Simulation summary

According to r2SCAN, LaNiGe in Pnma has a density of 7.67 g/cm³, an energy above competing phases of 60 meV/atom, a cohesive energy of 4.86 eV/atom and a states at Fermi level of 0.67 per eV per atom. At the r2SCAN level, SiS2 in C2 shows a volume of 32 Å³/atom. Experiment gives SiS2 (I-42d) a volume of 21.34 Å³/atom (diffraction). At the DFT code (PBEsol) level, a monoclinic HfO2 supercell containing 1 extra C and 2 extra F (model 485142) shows an energy from the start of -2.99 eV. According to r2SCAN, ZnB2S4 in P21 has a volume of 16 Å³/atom. At the r2SCAN level, Zr3In2Sc2N4 in R-3m shows a magnetic moment of 0.0 μB/atom. According to VASP (PBEsol), AuPd (B2) at Pd richness 0 has a mean work function of 5.28 eV, a spread of the work function of 3 meV and a mean surface stress of 0.726 N/m. According to r2SCAN, InHf2SbO8 in C2/m has a binding energy of a hydrogen-like acceptor of 172.66 meV, an orbital radius of a hydrogen-like acceptor of 2.7 Å, a binding energy of a hydrogen-like donor of 23.38 meV, an orbital radius of a hydrogen-like donor of 18.0 Å and a static permittivity that screens a point charge of 16.9. According to r2SCAN, MoBeO4 in P3121 has a volume of 14 Å³/atom. According to HSE06, MnBa2H7 in Imm2 has a calculated band gap of 2.7 eV. At the VASP (PBEsol with hybrid band edges) level, WSe2:Ta (N_Ta = 10^19.4 cm⁻³, T_growth = 1000 °C, anion share = 0.1) (remark: in holes, at the solubility limit) shows a log10 of the doping limit per cm³ of 20.76. At the r2SCAN level, Ga3AsTe2 in P63/mcm shows a density of 4.66 g/cm³, an energy above competing phases of 168 meV/atom, a cohesive energy of 2.93 eV/atom and a states at Fermi level of 0.13 per eV per atom. At the r2SCAN level, the (0001) surface of Sn2Nb3S6 in P-62m shows a surface energy of 0.2 J/m2. According to r2SCAN, VUO5F in C2/m has a formation energy of -2.9 eV/atom. According to r2SCAN, Chevrel-phase Mo6YS8 has a magnetic moment of 0.0 μB/atom. According to r2SCAN, CO2-V has an electronic permittivity by r2SCAN of 3.09. At the DFT code (PBEsol) level, Si: the Si(001) surface with 1 N, 1 O and 1 Si added, structure 6b627e shows an energy from the start of 0.39 eV. According to r²SCAN+rVV10, HgPo in F-43m has a volume of 38 Å³/atom. Measurements on HgPo (Fm-3m) find a volume of 30.52 Å³/atom (diffraction). At the r2SCAN level, NiDySb2 in P4/nmm shows a volume of 22 Å³/atom. According to drift-diffusion with capture rates from HSE06-corrected PBE levels and PBE couplings, the tellurium–aluminum defect in 3-micron-thick silicon with a doping level of 1.2e15/cm³ has a log10 of the dark current of -21.6 A/cm². According to HSE06 defect energies, InSe, doped with 10^17.5 cm⁻³ Cd, grown at 600 °C with anion share 0 has an acceptor level of 0.137 eV. According to PBE, BaRhGa in P4/nmm has a magnetic moment of 0.0 μB/atom. According to r²SCAN+rVV10, LiAsClF5 in P1 has a magnetic moment of 0.0 μB/atom. At the r2SCAN level, Tl2MgCl4 in I4/mmm shows a volume of 28 Å³/atom. According to r2SCAN, BiY3O4Br4 in Pmm2 has a volume of 21 Å³/atom.